Calculations on Ba2TiO4 (P21/c) with DFT-r2SCAN yield an ε$_{∞}$ (r2SCAN) of 3.68.
Calculations on orthorhombic CaRhAs$_{2}$ (Cmcm) with r2SCAN+rVV10 yield an E$_{form}$ of -0.9 eV atom⁻¹.
With DFT-r2SCAN, we obtain for Li2YTa2O7 (I4/mmm) a density ρ of 6.79 g/cm^3, an E$_{hull}$ (compound itself excluded from the hull) of 154 meV/atom, an E$_{coh}$ of 6.55 eV atom⁻¹ and a total density of states (TDOS) at E$_{F}$ of 0.09 per eV per atom.
With Boltzmann equation in the hybrid HSE06, we obtain for LiLuTeS (P3m1) (temperature: 300) an average lattice thermal conductivity at 300 K from the Boltzmann transport equation (HSE06) of 8.48 W/(m K), a phonon thermal conductivity κ$_{ph}$ in the direction where it is lowest, from the Boltzmann equation with HSE06 at 300 K of 3.52 W/(m K), a max-to-min anisotropy ratio of the phonon thermal conductivity at 300 K from HSE06 BTE calculations of 3.11 and a mean relative phonon linewidth at 300 K (BTE, HSE06) of 1.34 %.
With Boltzmann equation in r2SCAN+rVV10, we obtain for SrPdTeO6 (P-31c) (temperature: 300) a lattice thermal conductivity (κ$_{xx}$ + κ$_{yy}$ + κ$_{zz}$)/3 at 300 K (r2SCAN, BTE) of 9.41 W/(m K), a smallest eigenvalue of the κ$_{L}$ tensor at 300 K (r2SCAN-BTE) of 4.85 W/(m K), a ratio of maximum to minimum directional lattice thermal conductivity at 300 K from the Boltzmann transport equation with the r2SCAN functional of 2.41, an average frequency-normalised phonon linewidth at 300 K (Boltzmann transport, r2SCAN) of 0.79 % and a proportion of κ$_{L}$ due to wave-like phonon tunnelling at 300 K (Boltzmann equation, r2SCAN) of 2.40 %.
With DFT-HSE06, we obtain for tetragonal ZrSiO$_{4}$ (I4$_{1}$/amd) a calculated E$_{g}$^dir of 6.79 eV and a calculated E$_{g}$^SOC of 6.49 eV. As measured, it has a band gap of 7.1 eV (estimate from synchrotron-excited luminescence spectra).
With DFT-r2SCAN, we obtain for orthorhombic CaPdP$_{2}$O$_{7}$ (Imma) a magnetic moment of 0.0 μB per atom.
Calculations on triclinic CsPO$_{2}$S (P$\bar{1}$) with DFT-HSE06 yield a calculated E$_{g}$^dir of 5.57 eV.
Calculations on orthorhombic BaPd$_{2}$Cd (Pmmn) with r2SCAN+rVV10 yield a compression modulus of 47 GPa.
With DFT-r2SCAN, we obtain for Sc2Rh3Au3 (Pmmm) a volume per atom of 16 Å³ per atom.
Calculations on Sr4V2O9 (P-3c1) with DFT-r2SCAN yield a density ρ of 4.66 g/cm^3, an E$_{hull}$ (compound itself excluded from the hull) of 233 meV/atom and an E$_{coh}$ of 5.68 eV atom⁻¹.
Calculations on Cs2Ba(TeO3)2 (R-3m) with DFT-HSE06 yield a calculated E$_{gap}$ of 4.7 eV.